{"formula": "KAu3S2", "sg": "P-3m1, trigonal", "xc": "HSE06", "formation enthalpy [eV/atom]": -0.50}
{"formula": "BaSbF", "sg": "P4/nmm, tetragonal", "xc": "r2SCAN+rVV10, for the best-conducting or the mean polarisation", "remark": "above a zero of ε1 at 3.57 eV that is too damped to count", "lowest plasmon energy (best-conducting or mean polarization) [eV]": 8.56}
{"formula": "KLiSe", "sg": "P4/nmm, tetragonal", "measured": "volume = 24.62 Å³/atom (diffraction)", "xc": "r2SCAN+rVV10", "V/N [Å^3/atom]": 23.9}
{"formula": "TiTe", "sg": "P4/nmm", "xc": "r2SCAN+rVV10", "formation enthalpy [eV/atom]": -0.79}